Calculated properties

Formula  Symmetry  Case  Functional  Remark  ω_max(Γ) [cm⁻¹]  experiment
geikielite (magnesium metatitanate)  R-3, No. 148  at 10 GPa  PET-MAD-S 1.6 (machine-learned potential)  without LO-TO splitting  738  MgTiO3 (R-3) at ambient pressure: highest zone-centre phonon = 714 cm⁻¹ (powder, 293 K, Raman spectroscopy)
SnO2  P6222  -  CHGNet 0.3.0 (machine-learned potential)  without LO-TO splitting  825  SnO2 (P42/mnm): highest zone-centre phonon = 781 cm⁻¹ (Raman)
rhombohedral ZnCdO2  R3m, No. 160  -  PBE  without LO-TO splitting  513  -
Ni7Au  Fm-3m  -  MACE-MPA-0 (machine-learned potential)  without LO-TO splitting  278  -
rhombohedral AlIn6P3Sb4  R3m, No. 160  at 1 GPa  PBEsol  without LO-TO splitting  322  -
Mg2SnGeN4  Pc  -  PBEsol  without LO-TO splitting  715  -
α-gallium(III) nitride  -  +2% biaxial strain in the (0001) plane  PET-MAD-S 1.6 (machine-learned potential)  without LO-TO splitting  667  unstrained GaN (P63mc): highest zone-centre phonon = 692 cm⁻¹ (300 K, inelastic x-ray scattering)
hexagonal MoWSe4  P-6m2, No. 187  -2% biaxial strain in the (0001) plane  GFN1-xTB (tight binding)  doubtful: it relaxed to a cell whose proportions differ from the given one's by over 8%; without LO-TO splitting  313  -
rhombohedral indium(II) sulfide  R3m, No. 160  -  PBE+D3(BJ)  without LO-TO splitting  289  InS (Pnnm): highest zone-centre phonon = 317.6 cm⁻¹ (single crystal, 300 K, Raman scattering)
orthorhombic ZnHgSTe  Pmm2, No. 25  +1.6% biaxial strain in the (001) plane  Stillinger-Weber (force field)  without LO-TO splitting  412  -
trigonal Nb2Pb4O9  P-3m1, No. 164  -  SevenNet-l3i5 (machine-learned potential)  without LO-TO splitting  800  -
D019 SnMg3  -  -  PBEsol  without LO-TO splitting  251  -
trigonal AlGaCu2O4  P-3m1, No. 164  +3.6% biaxial strain in the (10-10) plane, other dimensions held  PBEsol  without LO-TO splitting  705  -
aragonite calcium carbonate  Pnma, No. 62  -  PBEsol  without LO-TO splitting  1571  highest zone-centre phonon = 1575 cm⁻¹ (298 K, Raman spectroscopy)
Al4PAs3  Pmm2  -  PET-MAD-S 1.6+D3(BJ) (machine-learned potential)  without LO-TO splitting  420  -
orthorhombic AlInPSb  Pmm2, No. 25  -  r2SCAN  without LO-TO splitting  364  -
1T-hafnium disulphide  -  +1.12% shear strain between [1-100] and [11-20]  PET-OMAD-S+D3(BJ) (machine-learned potential)  without LO-TO splitting  336  unstrained HfS2 (1T, P-3m1): highest zone-centre phonon = 340.2 cm⁻¹ (300 K, Raman scattering)
Fe3Pd2  I4/mmm  -  EAM (force field)  without LO-TO splitting  270  -
orthorhombic boron nitride  Fmm2, No. 42  +2.4% uniaxial strain along [100]  GFN1-xTB (tight binding)  without LO-TO splitting  1225  unstrained BN (hexagonal, AA' stacking, P63/mmc): highest zone-centre phonon = 1367 cm⁻¹ (infrared spectroscopy)
cubic caesium fluoride  Pm-3m, No. 221  on the lattice of TlF  vdW-DF-cx  without LO-TO splitting  208  CsF (Fm-3m): highest zone-centre phonon = 127 cm⁻¹ (film, far-infrared transmission)
cubic AgBa2Sb  Fm-3m, No. 225  +1.12% shear strain between [110] and [001]  PBE  without LO-TO splitting  89  -
orthorhombic SnZrO4  Cmmm, No. 65  -3% biaxial strain in the (010) plane  PBEsol  without LO-TO splitting  820  -
rhombohedral NaF2H  R-3m, No. 166  -  PBE  without LO-TO splitting  1706  highest zone-centre phonon = 1500 cm⁻¹ (A2u, HF2 asymmetric stretch, broad band, vibrational and neutron spectroscopy)
trigonal ZnCdSSe  P3m1, No. 156  -  Stillinger-Weber (force field)  without LO-TO splitting  425  -
tetragonal PbHg2S2Se  I-4m2, No. 119  -  PBEsol  without LO-TO splitting  244  -
L12 Ir3Sc  -  -  PBEsol  without LO-TO splitting  264  -
RuIrNi2Al4  R-3m  -  SevenNet-0 (machine-learned potential)  without LO-TO splitting  289  -
tetragonal Sc2LaS4Br  P4/mmm, No. 123  +3% shear strain between [001] and [100]  PBEsol  without LO-TO splitting  314  -
orthorhombic WTaN2  Pmm2, No. 25  +3% biaxial strain in the (010) plane, other dimensions held  PET-OMat-S (machine-learned potential)  without LO-TO splitting  545  -
trigonal lanthanum scandium oxide  P3m1, No. 156  -  SevenNet-0 (machine-learned potential)  without LO-TO splitting  589  -
rhombohedral Sn2ZnCdO6  R3, No. 146  -  MACE-MPA-0 (machine-learned potential)  without LO-TO splitting  585  -
trigonal Ga2InYO6  P-3m1, No. 164  -  r2SCAN  without LO-TO splitting  700  -